Calculations on BaIrPtO₆ (space group P312) ((0001) in-plane biaxial strain of -0.5%) with HSE06 yield a length of lattice vector a of 5.233 Å, a c-axis lattice parameter of 5.767 Å, a calculated density of 7.534 g/cc, an average nearest-neighbor distance of 2.023 Å, a minimum first-shell coordination distance d_min of Pt of 1.995 Å and a maximum first-shell bond length around platinum of 1.995 Å.

Calculations on Ba₂CuO₃ (space group Immm) ((001) in-plane biaxial strain of -1.6%) with r2SCAN yield a length of lattice vector a of 3.736 Å, a b-axis length of 4.051 Å, a c-axis lattice parameter of 13.24 Å, a calculated density of 6.403 g/cc, an average nearest-neighbor distance of 2.200 Å and a minimum first-shell coordination distance d_min of Cu of 1.937 Å.

Calculations on MoW₂Se₃Te₃ (space group P3m1) (at a pressure of 3 GPa) with r2SCAN+rVV10 yield a length of lattice vector a of 3.390 Å, a c-axis lattice parameter of 19.82 Å, a calculated density of 9.120 g/cc, an average nearest-neighbor distance of 2.618 Å, a minimum first-shell coordination distance d_min of Te of 2.709 Å and a maximum first-shell bond length around tellurium of 2.737 Å.

Calculations on CdMg₂ZnS₄ (space group P3m1) (P3m1 ordering, 40% unlike pairs) with HSE06 yield a length of lattice vector a of 4.006 Å, a c-axis lattice parameter of 13.04 Å, a calculated density of 3.249 g/cc and an average nearest-neighbor distance of 2.425 Å.

Calculations on Ti5Co2 (space group C2/c) (-1% uniaxial strain along [010]) with r2SCAN yield a length of lattice vector a of 13.71 Å, a b-axis length of 5.522 Å, a c-axis lattice parameter of 5.645 Å, a calculated density of 5.561 g/cc, an average nearest-neighbor distance of 2.328 Å and a minimum first-shell coordination distance d_min of Co of 2.301 Å.

With HSE06, we obtain for YbLa₂O₄I (space group P4/mmm) a length of lattice vector a of 4.008 Å, a c-axis lattice parameter of 9.703 Å, a calculated density of 6.836 g/cc, an average nearest-neighbor distance of 2.468 Å, a minimum first-shell coordination distance d_min of I of 3.764 Å and a maximum first-shell bond length around iodine of 4.058 Å.

In the lab, unstrained Nb3Au2 (I4/mmm) shows a = 3.38, c = 15.18 Å (diffraction). Calculations on Nb₃Au₂ (space group I4/mmm) ((001) in-plane biaxial strain of -0.5%) with r2SCAN yield a length of lattice vector a of 3.383 Å, a c-axis lattice parameter of 15.36 Å, a calculated density of 12.71 g/cc, an average nearest-neighbor distance of 2.837 Å, a minimum first-shell coordination distance d_min of Au of 2.836 Å and a maximum first-shell bond length around gold of 3.383 Å.

With r2SCAN, we obtain for TiCu2 (space group Cmcm) (+1.5% uniaxial strain along [001]) a length of lattice vector a of 7.899 Å, a b-axis length of 4.504 Å, a c-axis lattice parameter of 4.443 Å, a calculated density of 7.352 g/cc, an average nearest-neighbor distance of 2.562 Å and a minimum first-shell coordination distance d_min of Ti of 2.562 Å.

With r2SCAN, we obtain for Ti₃Cu₂Al (space group P4/mmm) a length of lattice vector a of 2.816 Å, a c-axis lattice parameter of 11.14 Å, a calculated density of 5.598 g/cc and an average nearest-neighbor distance of 2.699 Å.

As measured, NbS2 (P-3m1) has a = 3.42, c = 5.938 Å (film, 293 K, synchrotron powder XRD). As measured, unstrained NbS2 (rhombohedral, R3m) has a density of 4.4 g/cm³ (298 K). Calculations on 1T-NbS₂ (+1.2% uniaxial strain parallel to [11̄00]) with r2SCAN+D3(BJ) yield a length of lattice vector a of 3.393 Å, a c-axis lattice parameter of 5.853 Å, a calculated density of 4.502 g/cc, an average nearest-neighbor distance of 2.472 Å, a minimum first-shell coordination distance d_min of S of 2.472 Å and a maximum first-shell bond length around sulfur of 2.477 Å.

With r2SCAN, we obtain for La6TiNbBi10 (space group P-31m) (+1% biaxial strain in the (0001) plane) a length of lattice vector a of 9.934 Å, a c-axis lattice parameter of 6.398 Å, a calculated density of 9.305 g/cc, an average nearest-neighbor distance of 3.135 Å, a minimum first-shell coordination distance d_min of Bi of 2.967 Å and a maximum first-shell bond length around bismuth of 3.670 Å.

Calculations on PdTe₂Br₆ (space group P1̄) (at a pressure of 6 GPa) with rVV10 yield a length of lattice vector a of 5.007 Å, a b-axis length of 6.073 Å, a c-axis lattice parameter of 8.720 Å, a calculated density of 5.700 g/cc, an average nearest-neighbor distance of 2.526 Å and a minimum first-shell coordination distance d_min of Te of 2.526 Å.